Computed values

At the DFT-PBEsol level, a Sb-for-Se substitution (site 2 of 2) in monoclinic Mg$_2$MnSe$_3$ [C2/m, no. 12] (1 in every 18 substituted) shows a substitution energy of 2.7 eV.
According to DFT-PBE, tetragonal AgGa$_2$ [P4/mmm, no. 123] has a density of states within about 0.4 eV of the Fermi level of 0.336 states/eV per atom.
According to r²SCAN+D3(BJ), a sheet of Bi2Sb2S3Te3 [Cm] (1 layer) has a calculated smallest direct gap of 1.289 eV.
According to SevenNet-l3i5 (machine-learned potential), the (110) face of alpha-LiFeO2-type lithium indium oxide (d$_{slab}$ = 6.1 Å) has a surface energy of 1.3 J/m2.
At the revPBE+D3(BJ) level, the (001) surface of rock-salt InN [Fm-3m] (11.6 Å film) shows a work function of 4.1 eV.
According to PET-OMat-S (machine-learned potential), a Zr-for-Ti substitution (site 3 of 3) in monoclinic HfTi$_3$C$_2$N$_2$ [Pm, no. 6] (1 in every 12 substituted) has a substitution energy of 0.3 eV.
At the PBE+D3(BJ) level, rhombohedral arsenic triiodide [R$\bar{3}$, no. 148] shows a bulk modulus of 14 GPa.
According to DFT-PBE, cubic PtGa [P2$_1$3, no. 198] has a lattice constant a of 4.968 Å, a density of 14.34 g/cm³, a mean distance to the nearest neighbour of 2.621 Å and a shortest distance between two atoms of 2.621 Å. Experimentally, it has a = 4.911 Å (chiral cubic, FeSi-type, single crystal, 300 K, single-crystal X-ray diffraction).
According to DFT-PBEsol, the (11$\bar{2}$0) face of hexagonal MnZnO$_2$ [P$\bar{6}$m2, no. 187] (d$_{slab}$ = 3.6 Å) (remark: not the ground state) has a calculated band gap of 0.0 eV.
According to r²SCAN+rVV10, the (010) face of orthorhombic tantala [Cmmm, no. 65] (d$_{slab}$ = 12.9 Å) has an ionization potential of 5.8 eV.
According to DFT-r2SCAN, the (010) face of monoclinic Al$_5$InP$_6$ [Cm, no. 8] (d$_{slab}$ = 17.6 Å) (remark: doubtful: it includes the strain energy of another functional's geometry) has a surface energy of 1.0 J/m2.
According to DFT-PBEsol, monoclinic HfZrN$_2$ [C2/m, no. 12] has a formation energy of -2.0 eV/atom.